{"formula": "Li2O", "sg": "Fm-3m", "case": "+3.6% biaxial strain in the (110) plane, other dimensions held", "xc": "HSE06+D3(BJ)", "computed band gap [eV]": 6.41, "experiment": "unstrained Li2O (Fm-3m): optical gap = 6.6 eV (optical absorption)"}
{"formula": "Mn6PbGeC2", "sg": "P4/mmm", "xc": "DFT-PBE", "density [g/cm³]": 8.993, "mean distance to the nearest neighbour [Å]": 2.090, "lattice constant a [Å]": 3.858, "lattice constant c [Å]": 7.857, "mean distance from the Pb site to its 12 nearest neighbours [Å]": 2.841}
{"formula": "monoclinic Ge₂Ni₃PdSi₂", "sg": "#6", "xc": "PET-OMat-S (machine-learned potential)", "shear modulus (Hill average) [GPa]": 52.92, "Young's modulus (Hill average) [GPa]": 141.2}
{"formula": "trigonal AlBN₂", "sg": "#156", "xc": "DFT (LDA)", "electron effective mass [electron masses]": 0.50}
{"formula": "alpha-disodium disulfide", "sg": "#189", "case": "+2% axial strain in the [11-20] direction", "xc": "DFT-PBEsol", "volume [Å³ per atom]": 22.1, "experiment": "unstrained NaS (R-3m): volume = 26.23 Å³/atom (diffraction)"}
{"formula": "cubic GeNi₄O₈Ti", "sg": "#216", "xc": "DFT-PBEsol", "lattice constant a [Å]": 8.235, "density [g/cm³]": 5.748, "mean distance to the nearest neighbour [Å]": 1.879, "shortest distance from Ge to its first shell of neighbours [Å]": 1.805, "longest distance from Ge to its first shell of neighbours [Å]": 1.805}
{"formula": "CoFePtNi", "sg": "Pmmm", "xc": "SevenNet-l3i5 (machine-learned potential)", "volume [Å³ per atom]": 12.3}
{"formula": "cubic Al₄Ir₃Rh", "sg": "#229", "xc": "DFT-PBE", "longitudinal speed of sound in a polycrystal [km/s]": 5.482, "transverse speed of sound in a polycrystal [km/s]": 2.935, "elastic Debye temperature [K]": 408.2}
{"formula": "RuVO4", "sg": "Cmmm", "xc": "SevenNet-l3i5 (machine-learned potential)", "remark": "without LO-TO splitting", "highest zone-center phonon [cm⁻¹]": 558}
{"formula": "γ-Zn3P2O8", "sg": "P21/c", "case": "+2% uniaxial strain along [010], other dimensions held", "xc": "HSE06@PBE", "computed smallest direct gap [eV]": 5.724}
{"formula": "tetragonal lead bromoiodide", "sg": "#129", "xc": "SevenNet-l3i5 (machine-learned potential)", "volume [Å³ per atom]": 38.5}
{"formula": "cubic AgO₂", "sg": "#227", "case": "cell parameters taken from CuO₂", "xc": "vdW-DF2", "remark": "doubtful", "density of states within about 0.4 eV of the Fermi level [states/eV per atom]": 1.054}
{"formula": "Pb2SeTe", "sg": "Pmc21", "case": "+1.5% biaxial strain in the (100) plane", "xc": "MACE-MPA-0 (machine-learned potential)", "energy relative to the unstrained cell [meV/atom]": 2.142, "mean in-plane stress, positive in tension [GPa]": 0.658}
{"formula": "orthorhombic NbO₅Ta", "sg": "#31", "case": "(001) in-plane biaxial strain of +3%", "xc": "DFT-PBEsol", "energy relative to the unstrained cell [meV/atom]": 19.62, "mean in-plane stress, positive in tension [GPa]": 7.256}
{"formula": "beta-quartz silicon(IV) oxide", "case": "(10-10) in-plane biaxial strain of -0.8%", "xc": "DFT-PBE", "computed band gap [eV]": 5.58, "experiment": "unstrained SiO2 (phase not stated): band gap = 9.0 eV (300 K)"}
{"formula": "tetragonal Fe₇N₂Ni", "sg": "#123", "xc": "DFT-PBE", "volume [Å³ per atom]": 10.8}
{"formula": "monoclinic Cr₃NaO₈V₂", "sg": "#8", "xc": "DFT (r2SCAN)", "largest spin moment on one atom [μB]": 2.860}
{"formula": "tetragonal AlGaTi₂", "sg": "#123", "case": "(001) in-plane biaxial strain of +1.5%", "xc": "DFT-PBE", "lattice constant a [Å]": 2.869, "lattice constant c [Å]": 7.902, "density [g/cm³]": 4.914, "mean distance to the nearest neighbour [Å]": 2.820, "shortest distance from Ti to its first shell of neighbours [Å]": 2.809, "longest distance from Ti to its first shell of neighbours [Å]": 2.869}
{"formula": "α-Zr", "sg": "P63/mmc", "xc": "DFT (LDA)", "density of states within about 0.2 eV of the Fermi level [states/eV per atom]": 1.038}
{"formula": "MnNiAl", "sg": "P63/mmc", "case": "+2% uniaxial strain along [1-100]", "xc": "DFT-PBE", "lattice constant a [Å]": 4.189, "lattice constant c [Å]": 5.119, "density [g/cm³]": 6.086, "mean distance to the nearest neighbour [Å]": 2.449, "shortest distance from Ni to its first shell of neighbours [Å]": 2.394, "longest distance from Ni to its first shell of neighbours [Å]": 2.771}
{"formula": "rhombohedral Cu₄S₂SeTe", "sg": "#160", "xc": "DFT-PBEsol", "density of states within about 0.2 eV of the Fermi level [states/eV per atom]": 0.717}
{"formula": "rhombohedral MoN₂V", "sg": "#166", "xc": "DFT-PBEsol", "density [g/cm³]": 7.909, "mean distance to the nearest neighbour [Å]": 2.069, "lattice constant a [Å]": 2.914, "lattice constant c [Å]": 14.99, "mean distance from the V site to its 6 nearest neighbours [Å]": 2.041}
{"formula": "rutile-type zirconium(IV) oxide", "case": "(001) in-plane biaxial strain of +3.6%", "xc": "PET-MAD-S 1.6 (machine-learned potential)", "volume [Å³ per atom]": 13.5, "experiment": "unstrained ZrO2 (P21/c): volume = 11.88 Å³/atom (diffraction)"}
{"formula": "trigonal Au₂CuIn", "sg": "#156", "xc": "PET-MAD-S 1.6 (machine-learned potential)", "volume [Å³ per atom]": 17.9}